{"compound": "ZrSiO4", "space_group": "P-4m2", "method": "MS2", "remark": "doubtful: it includes the strain energy of another functional's geometry", "formation energy [eV per atom]": -2.72, "observed": "ZrSiO4 (zircon, I41/amd): formation enthalpy -2034.2 kJ/mol (298.15 K)"}
{"compound": "CoHfF6", "space_group": "Fm-3m", "method": "GGA-PBEsol", "formation energy [eV per atom]": -2.94}
{"compound": "SrNb2C2", "space_group": "P2/m", "method": "GGA-PBEsol", "formation energy [eV per atom]": 0.11}
{"compound": "Ca4SbNbS8", "space_group": "C2/m", "method": "PET-MAD-S 1.6 (machine-learned potential)", "formation energy [eV per atom]": -1.52}
{"compound": "TbV7O12", "space_group": "C2/m", "method": "PBE+U", "formation energy [eV per atom]": -2.59}
{"compound": "GeSb2SeTe3", "space_group": "R3m", "method": "GGA-PBEsol", "formation energy [eV per atom]": -0.02}
{"compound": "CoCu", "space_group": "P-6m2", "method": "GGA-PBEsol", "formation energy [eV per atom]": 0.16}
{"compound": "Y2FeAlO6", "space_group": "Fm-3m", "method": "GGA-PBE", "formation energy [eV per atom]": -2.67}
{"compound": "Ba3MgVO6", "space_group": "C2/c", "method": "PBE+U", "formation energy [eV per atom]": -2.93}
{"compound": "Nb4WSi5", "space_group": "R-3m", "method": "r²SCAN", "formation energy [eV per atom]": -0.07}
{"compound": "TlSr2AsCl2", "space_group": "P-6m2", "method": "MACE-MPA-0 (machine-learned potential)", "formation energy [eV per atom]": -1.47}
{"compound": "MoP", "space_group": "P-6m2", "method": "rSCAN", "formation energy [eV per atom]": -0.74}
{"compound": "Pd2NiSn", "space_group": "Pmmn", "method": "GGA-PBE", "remark": "doubtful: it includes the strain energy of another functional's geometry", "formation energy [eV per atom]": -0.32}
{"compound": "Hf2ZrNbO8", "space_group": "Amm2", "method": "GGA-PBE", "remark": "doubtful: it includes the strain energy of another functional's geometry", "formation energy [eV per atom]": -3.11}
{"compound": "SbNbF8", "space_group": "Cmmm", "method": "PET-MAD-S 1.6 (machine-learned potential)", "remark": "doubtful: it includes the strain energy of another functional's geometry", "formation energy [eV per atom]": -2.86}
{"compound": "WPI", "space_group": "P-6m2", "method": "r²SCAN", "remark": "doubtful: it includes the strain energy of another functional's geometry", "formation energy [eV per atom]": 0.40}
{"compound": "SrAgSH", "space_group": "P4/nmm", "method": "BLYP", "remark": "doubtful: it includes the strain energy of another functional's geometry", "formation energy [eV per atom]": -0.90}
{"compound": "ε-dititanium nitride", "space_group": "P42/mnm", "method": "GGA-PBEsol", "formation energy [eV per atom]": -1.49, "observed": "formation enthalpy -397.4 kJ/mol, or -1.373 eV/atom (handbook value quoted as experimental)"}
{"compound": "PdPtSeTe", "space_group": "Pmm2", "method": "GGA-PBEsol", "formation energy [eV per atom]": -0.22}
{"compound": "Sn2Si5Ge7", "space_group": "Imm2", "system": "Imm2 order with 29% unlike pairs", "method": "DFT-LDA", "remark": "doubtful: it includes the strain energy of another functional's geometry", "formation energy [eV per atom]": 0.05}
{"compound": "ZnZrH6", "space_group": "R-3m", "method": "PET-MAD-S 1.6 (machine-learned potential)", "formation energy [eV per atom]": 0.01}
{"compound": "Nb4Pb4C5Ge3", "space_group": "P3m1", "method": "DFT-LDA", "remark": "doubtful: it includes the strain energy of another functional's geometry", "formation energy [eV per atom]": 0.82}
{"compound": "GdAgW2O8", "space_group": "C2/m", "method": "PBE+U", "formation energy [eV per atom]": -2.37}
{"compound": "CsPbCl2Br", "space_group": "P4/mmm", "method": "GGA-PBE", "formation energy [eV per atom]": -1.54}
{"compound": "ZrSiC2", "space_group": "P3m1", "method": "SevenNet-0 (machine-learned potential)", "formation energy [eV per atom]": -0.12}
{"compound": "RhNiAl2", "space_group": "P4/mmm", "method": "DFT-LDA", "remark": "doubtful: it includes the strain energy of another functional's geometry", "formation energy [eV per atom]": -0.85}
{"compound": "Pt2CoNiAl4", "space_group": "P4/mmm", "method": "PET-OMat-S (machine-learned potential)", "formation energy [eV per atom]": -0.77}
{"compound": "Ti4CrAlN2", "space_group": "P-6m2", "method": "MACE-MPA-0 (machine-learned potential)", "formation energy [eV per atom]": -0.99}
{"compound": "FeCoB2", "space_group": "P21/m", "method": "PET-OMat-S (machine-learned potential)", "formation energy [eV per atom]": -0.36}
{"compound": "In4Ga2NSb5", "space_group": "P3m1", "method": "vdW-DF-C09", "formation energy [eV per atom]": 0.06}
{"compound": "YSc4GaN6", "space_group": "Cm", "method": "GGA-PBEsol", "formation energy [eV per atom]": -1.67}
{"compound": "SnTiS2Se2", "space_group": "P3m1", "method": "TPSS", "remark": "doubtful: it includes the strain energy of another functional's geometry", "formation energy [eV per atom]": -0.59}